Calculated properties

Sr2Mg2SiGe (space group P4mm) by TM → V/N 25.3 Å³ per atom
AlGaV2O8 (space group C2/m) by PBEsol+U → V/N 11.3 Å³ per atom
CuAuZnGeS4 (space group I-4) by r2SCAN0 → V/N 19.7 Å³ per atom
wurtzite cadmium(II) telluride (space group P63mc) by MS1 → V/N 35.1 Å³ per atom [measured: CdTe (F-43m): volume = 34.01 Å³/atom (diffraction)]